Within PET-OMAD-S (machine-learned potential), Zr3Si5C4Ge4 (Pm, monoclinic) is found to have a G_Hill of 48.93 GPa and a Hill-averaged Young's modulus of 129.4 GPa.
When ZnTe (F-43m) is measured, the shear modulus is 23 GPa (polycrystal, 298 K), the Poisson's ratio is 0.3 (isotropic average of measured elastic constants) and the longitudinal speed of sound is 3.8 km/s (298 K). When ZnTe (zincblende, F-43m) is measured, the Young's modulus is 64 GPa (isotropic polycrystal average). Within PBEsol, zinc telluride (R3m, rhombohedral) is found to have a G_Hill of 24.43 GPa, a Hill-averaged Young's modulus of 63.18 GPa, an E − EWZ of -4.70 meV/atom, a Poisson's ratio (Voigt–Reuss–Hill average) of 0.293, a polycrystalline longitudinal elastic wave velocity vl of 3.816 km s⁻¹ and an isotropic aggregate VS of 2.064 km s⁻¹.
Within LDA, Mn2FeSb (F-43m) is found to have a G_Hill of 87.10 GPa, a Hill-averaged Young's modulus of 231.5 GPa, a c11 of 294.3 GPa, a c12 of 191.7 GPa, a c44 of 124.2 GPa and a Poisson's ratio (Voigt–Reuss–Hill average) of 0.329.
Zr3SnS2Se6 (Pm, monoclinic) was studied in PET-MAD-S 1.6+D3(BJ) (machine-learned potential), where its G_Hill equals 21.10 GPa and its Hill-averaged Young's modulus equals 52.51 GPa.